Calculated properties

* Ac4Mn3NiO12 in R-3, no. 148, transition: Curie: r²SCAN linear response mean-field Curie temperature by linear response 584 K
* BaIn2Se4 in Pnma, no. 62: r2SCAN volume 27 Å³ per atom
* Mn2Ti in I4/mmm, no. 139, nonmagnetic calculation: r2SCAN shear modulus 115 GPa, Young's modulus 295 GPa; vs experimental value: Mn2Ti (P63/mmc): Young's modulus = 217 GPa (micro-indentation at room temperature)
* Cu2BeSiTe4 in I-42m: AFQMC on cohesion (with the RPA's size correction) cohesive energy by AFQMC 3.36 eV per atom, share of the cohesive energy that comes from correlation 51 %
* NbO3V2 in P4/mmm, no. 123: r2SCAN density 6.10 g/cm³, energy above competing phases 71 meV/atom, cohesive energy 6.23 eV/atom, states at Fermi level 0.60 per eV per atom
* CrGe2O6 in I41md: r²SCAN+U volume 9 Å³ per atom
* CoIr2S4 in Fd-3m: r2SCAN density 7.86 g/cm³, energy above competing phases -6 meV/atom, cohesive energy 4.89 eV/atom
* AuSbTiZn in Cm, no. 8: r²SCAN+rVV10 (remark: the magnetic order is undecided) magnetic moment 0.0 μB per atom
* AsCdGaO in P1, no. 1, nonmagnetic calculation: r²SCAN+rVV10 volume 18 Å³ per atom
* NiInO3 in P21/c: HSE06 volume 10 Å³ per atom
* MoPtS4 in P63/mmc, no. 194: r²SCAN+rVV10 formation energy -0.6 eV per atom
* BaLaLiO6Te (10-14) in R3, no. 146: r²SCAN+rVV10 surface energy 1.1 J/m²
* La2V3N in P4/nmm, no spin: r2SCAN formation energy -0.3 eV per atom
* KFe2Ge4O11(OH) in C2/m: r²SCAN+U shear modulus 60 GPa, Young's modulus 154 GPa
* AsO5V in Cc, no. 9: r2SCAN static dielectric constant 8
* FeRu (210) in Pm-3m, no. 221: r2SCAN work function 4.3 eV
* GeSSe3 in Ama2, no. 40: r2SCAN magnetic moment 0.0 μB per atom
* Zn3O2(CO3) in Cm, no spin: r²SCAN+rVV10 formation energy -1.6 eV per atom
* Cr2LiNbO8V in Cc, no. 9: r²SCAN+U lead of the best altermagnetic order over the best other 0.0 meV per magnetic atom
* ordered GeSe0.8S0.2 in C2/m, no. 12: r²SCAN+rVV10 density 5.05 g/cm³, energy above competing phases 8 meV/atom, cohesive energy 3.66 eV/atom
* Au2O6Ru in P42/mnm, no. 136: r2SCAN calculated band gap 0.0 eV
* R-niobium pentoxide (111): r2SCAN surface energy 0.8 J/m²
* CuZnGaS3 in P21: r2SCAN formation energy -0.8 eV per atom
* AlIn2O4 in P-3m1, no. 164: r2SCAN density 6.27 g/cm³, energy above competing phases 50 meV/atom, cohesive energy 5.06 eV/atom, states at Fermi level 0.02 per eV per atom